{"formula": "Au₂Ga₅ intermetallic", "sg": "I4/mmm", "case": "at 8 GPa", "xc": "PBE", "lattice parameter a [Å]": 2.963, "lattice parameter c [Å]": 26.59, "crystal density [g/cm3]": 10.56, "mean nearest-neighbour distance [Å]": 2.816, "mean distance d_avg of the 12 nearest atoms from the Ga site [Å]": 2.878}
{"formula": "tungsten manganese cobalt phosphide (WMn₃Co₄P₄)", "sg": "Pm", "xc": "PBE", "lattice parameter a [Å]": 5.887, "b-axis length [Å]": 3.505, "lattice parameter c [Å]": 6.728, "crystal density [g/cm3]": 8.471, "mean nearest-neighbour distance [Å]": 2.276, "∠(a, c) of the conventional cell [°]": 90.15}
{"formula": "Ni5Ga3Pb2", "sg": "Cmcm", "xc": "PBE", "lattice parameter a [Å]": 4.156, "b-axis length [Å]": 12.53, "lattice parameter c [Å]": 11.78}
{"formula": "TiNbCrN3", "sg": "P3m1", "xc": "PBEsol", "lattice parameter a [Å]": 3.007, "lattice parameter c [Å]": 7.214, "crystal density [g/cm3]": 6.900, "mean nearest-neighbour distance [Å]": 2.088}
{"formula": "neodymium nickel phosphide (Nd₂NiP₂)", "sg": "Cmc2₁", "xc": "PBE", "lattice parameter a [Å]": 4.022, "b-axis length [Å]": 14.78, "lattice parameter c [Å]": 7.206}
{"formula": "LuScSi₂O₇", "sg": "C2", "case": "-0.8% biaxial strain in the (010) plane", "xc": "PBEsol", "lattice parameter a [Å]": 6.542, "b-axis length [Å]": 8.693, "lattice parameter c [Å]": 4.665, "crystal density [g/cm3]": 4.969, "mean nearest-neighbour distance [Å]": 1.723, "smallest first-neighbour distance of silicon [Å]": 1.626}
{"formula": "LuPt2Si2", "sg": "I4/mmm", "xc": "r2SCAN", "lattice parameter a [Å]": 4.141, "lattice parameter c [Å]": 9.761, "crystal density [g/cm3]": 12.33, "mean nearest-neighbour distance [Å]": 2.520, "measured": "a = 4.095, c = 9.939 Å (diffraction)"}
{"formula": "scandium bismuth aluminum oxide (ScBiAl₂O₆)", "sg": "I4̄2m", "case": "at 5 GPa", "xc": "LDA", "lattice parameter a [Å]": 5.096, "lattice parameter c [Å]": 7.366, "crystal density [g/cm3]": 7.013, "mean nearest-neighbour distance [Å]": 1.939, "smallest first-neighbour distance of oxygen [Å]": 1.841, "largest O–ligand distance in the first coordination shell [Å]": 1.870}
{"formula": "Mo₂O₃S₃", "sg": "C2/m", "case": "at 5 GPa", "xc": "PBEsol", "lattice parameter a [Å]": 8.365, "b-axis length [Å]": 9.216, "lattice parameter c [Å]": 3.727, "crystal density [g/cm3]": 3.884, "mean nearest-neighbour distance [Å]": 2.032, "smallest first-neighbour distance of oxygen [Å]": 1.861}
{"formula": "magnesium cadmium zinc sulfide (MgCdZn₂S₄)", "sg": "Pm", "case": "-1.5% biaxial strain in the (001) plane", "xc": "PBE", "lattice parameter a [Å]": 5.529, "b-axis length [Å]": 3.908, "lattice parameter c [Å]": 8.095, "crystal density [g/cm3]": 3.757, "mean nearest-neighbour distance [Å]": 2.385, "smallest first-neighbour distance of cadmium [Å]": 2.534}
{"formula": "RuNi₂Sn intermetallic", "sg": "Fm3̄m", "xc": "PBEsol", "lattice parameter a [Å]": 5.972, "crystal density [g/cm3]": 10.51, "mean nearest-neighbour distance [Å]": 2.586}
{"formula": "Na₆S₅O", "sg": "P3", "xc": "PBEsol", "lattice parameter a [Å]": 7.490, "lattice parameter c [Å]": 5.306, "crystal density [g/cm3]": 2.024, "mean nearest-neighbour distance [Å]": 2.264, "smallest first-neighbour distance of oxygen [Å]": 1.717, "largest O–ligand distance in the first coordination shell [Å]": 1.717}
{"formula": "calcite-type ScBO3", "sg": "R-3c", "case": "at 1.5 GPa", "xc": "PBE", "lattice parameter a [Å]": 4.791, "lattice parameter c [Å]": 15.39, "crystal density [g/cm3]": 3.379, "mean nearest-neighbour distance [Å]": 1.537, "smallest first-neighbour distance of oxygen [Å]": 1.387, "largest O–ligand distance in the first coordination shell [Å]": 1.387, "measured": "ScBO3 (G0_1 type, R-3c) at ambient pressure: a = 4.76, c = 15.3 Å; ScBO3 (calcite type, R-3c) at ambient pressure: density 3.45 g/cm³"}
{"formula": "hafnium tantalum titanium selenide (Hf₂Ta₂TiSe₁₀)", "sg": "P3m1", "case": "+1% biaxial strain in the (0001) plane", "xc": "PBE+D3(BJ)", "lattice parameter a [Å]": 3.593, "lattice parameter c [Å]": 30.11, "crystal density [g/cm3]": 7.676, "mean nearest-neighbour distance [Å]": 2.619, "smallest first-neighbour distance of tantalum [Å]": 2.622, "largest Ta–ligand distance in the first coordination shell [Å]": 2.624}
{"formula": "CsLuZr2O6", "sg": "Amm2", "case": "at 1.5 GPa", "xc": "r2SCAN", "lattice parameter a [Å]": 8.264, "b-axis length [Å]": 5.829, "lattice parameter c [Å]": 6.013, "crystal density [g/cm3]": 6.723, "mean nearest-neighbour distance [Å]": 2.147, "mean distance d_avg of the 4 nearest atoms from the Zr site [Å]": 2.059}
{"formula": "tungsten vanadium sulfide (WVS₄)", "sg": "P6̄m2", "case": "-1% biaxial strain in the (0001) plane", "xc": "PBE+D3(BJ)", "lattice parameter a [Å]": 3.115, "lattice parameter c [Å]": 11.88, "crystal density [g/cm3]": 6.037, "mean nearest-neighbour distance [Å]": 2.366, "smallest first-neighbour distance of vanadium [Å]": 2.334, "largest V–ligand distance in the first coordination shell [Å]": 2.334}
{"formula": "InAl3O6", "sg": "Cm", "xc": "PBEsol", "lattice parameter a [Å]": 12.24, "b-axis length [Å]": 3.047, "lattice parameter c [Å]": 5.826, "crystal density [g/cm3]": 4.576, "mean nearest-neighbour distance [Å]": 1.824, "∠(a, c) of the conventional cell [°]": 103.0}
{"formula": "Nb₂S₂TeSe", "sg": "R3m", "case": "-1.5% biaxial strain in the (0001) plane", "xc": "PBE+D3(BJ)", "lattice parameter a [Å]": 3.371, "lattice parameter c [Å]": 73.95, "crystal density [g/cm3]": 6.249, "mean nearest-neighbour distance [Å]": 2.527, "smallest first-neighbour distance of selenium [Å]": 2.601, "largest Se–ligand distance in the first coordination shell [Å]": 2.603}
{"formula": "CrTaS₂Se₂", "sg": "P3m1", "case": "+1.5% biaxial strain in the (0001) plane", "xc": "rev-vdW-DF2", "lattice parameter a [Å]": 3.314, "lattice parameter c [Å]": 12.27, "crystal density [g/cm3]": 6.476, "mean nearest-neighbour distance [Å]": 2.447, "smallest first-neighbour distance of chromium [Å]": 2.349, "largest Cr–ligand distance in the first coordination shell [Å]": 2.473}
{"formula": "TiCoNi₂Al₂ intermetallic", "sg": "Amm2", "xc": "PBEsol", "lattice parameter a [Å]": 2.842, "b-axis length [Å]": 4.159, "lattice parameter c [Å]": 12.31, "crystal density [g/cm3]": 6.348, "mean nearest-neighbour distance [Å]": 2.464}
{"formula": "barium yttrium copper oxide (Ba₂YCu₃O₈)", "sg": "P4/mmm", "case": "-1% biaxial strain in the (001) plane", "xc": "r2SCAN", "lattice parameter a [Å]": 3.847, "lattice parameter c [Å]": 11.52, "crystal density [g/cm3]": 6.647, "mean nearest-neighbour distance [Å]": 2.092, "smallest first-neighbour distance of barium [Å]": 2.720, "largest Ba–ligand distance in the first coordination shell [Å]": 2.743}
{"formula": "gold bismuth zirconium oxide (AuBiZr₂O₆)", "sg": "P4/mmm", "xc": "PBEsol", "lattice parameter a [Å]": 4.029, "lattice parameter c [Å]": 8.368, "crystal density [g/cm3]": 8.368, "mean nearest-neighbour distance [Å]": 2.198, "smallest first-neighbour distance of zirconium [Å]": 2.047, "largest Zr–ligand distance in the first coordination shell [Å]": 2.105}
{"formula": "magnesium beryllium zinc sulfide (Mg₃Be₃Zn₂S₈)", "sg": "C2/m", "case": "at 8 GPa", "xc": "PBE", "lattice parameter a [Å]": 22.79, "b-axis length [Å]": 3.369, "lattice parameter c [Å]": 6.087, "crystal density [g/cm3]": 3.486, "mean nearest-neighbour distance [Å]": 2.304, "smallest first-neighbour distance of magnesium [Å]": 2.437}
{"formula": "CaPb3", "sg": "Pm-3m", "xc": "PBE", "lattice parameter a [Å]": 4.966, "crystal density [g/cm3]": 8.970, "mean nearest-neighbour distance [Å]": 3.512, "measured": "a = 4.89 Å (L1_2)"}
{"formula": "BP", "sg": "P6̄m2", "case": "-1% biaxial strain in the (0001) plane", "xc": "rev-vdW-DF2", "lattice parameter a [Å]": 3.178, "lattice parameter c [Å]": 7.147, "crystal density [g/cm3]": 2.220, "mean nearest-neighbour distance [Å]": 1.835, "smallest first-neighbour distance of boron [Å]": 1.835, "largest B–ligand distance in the first coordination shell [Å]": 1.835, "measured": "unstrained BP (cubic, F-43m): density 2.97 g/cm³"}
{"formula": "europium scandium manganese phosphide (EuScMn₄P₄)", "sg": "P2/m", "case": "+0.8% uniaxial strain along [010]", "xc": "PBEsol", "lattice parameter a [Å]": 6.378, "b-axis length [Å]": 3.766, "lattice parameter c [Å]": 6.421, "crystal density [g/cm3]": 5.820, "mean nearest-neighbour distance [Å]": 2.334, "smallest first-neighbour distance of phosphorus [Å]": 2.219}
{"formula": "yttrium scandium aluminum nitride (YScAlN₃)", "sg": "Imm2", "xc": "LDA", "lattice parameter a [Å]": 3.120, "b-axis length [Å]": 4.595, "lattice parameter c [Å]": 9.376, "crystal density [g/cm3]": 5.012, "mean nearest-neighbour distance [Å]": 2.138}
{"formula": "rhombohedral CrBr₃", "case": "-1.5% biaxial strain in the (0001) plane", "xc": "rev-vdW-DF2", "lattice parameter a [Å]": 6.227, "lattice parameter c [Å]": 18.35, "crystal density [g/cm3]": 4.716, "mean nearest-neighbour distance [Å]": 2.493, "smallest first-neighbour distance of chromium [Å]": 2.493, "largest Cr–ligand distance in the first coordination shell [Å]": 2.495, "measured": "unstrained CrBr3 (R-3): a = 6.308, c = 18.35 Å (hexagonal axes); unstrained CrBr3 (hexagonal, R-3): density 4.68 g/cm³ (298 K)"}
{"formula": "cadmium mercury zinc telluride (CdHgZn₃Te₅)", "sg": "Cm", "case": "+2% uniaxial strain along [001]", "xc": "PBEsol", "lattice parameter a [Å]": 22.78, "b-axis length [Å]": 4.369, "lattice parameter c [Å]": 6.384, "crystal density [g/cm3]": 6.247, "mean nearest-neighbour distance [Å]": 2.670, "smallest first-neighbour distance of mercury [Å]": 2.810}
{"formula": "PtCu₂Al intermetallic", "sg": "C2/m", "case": "-2% uniaxial strain along [100]", "xc": "PBE", "lattice parameter a [Å]": 9.008, "b-axis length [Å]": 2.799, "lattice parameter c [Å]": 4.415, "crystal density [g/cm3]": 10.73, "mean nearest-neighbour distance [Å]": 2.601, "smallest first-neighbour distance of aluminum [Å]": 2.614}
{"formula": "RuAsP", "sg": "Pmn21", "xc": "PBEsol", "lattice parameter a [Å]": 2.913, "b-axis length [Å]": 6.030, "lattice parameter c [Å]": 5.265, "crystal density [g/cm3]": 7.433, "mean nearest-neighbour distance [Å]": 2.335, "measured": "RuAsP (loellingite, Pnnm): density 7.41 g/cm³ (298 K)"}
{"formula": "RhAuPb₄ intermetallic", "sg": "I422", "case": "+1.6% uniaxial strain along [110]", "xc": "PBEsol", "lattice parameter a [Å]": 6.995, "lattice parameter c [Å]": 5.755, "crystal density [g/cm3]": 13.32, "mean nearest-neighbour distance [Å]": 2.956, "smallest first-neighbour distance of gold [Å]": 2.878, "largest Au–ligand distance in the first coordination shell [Å]": 3.013}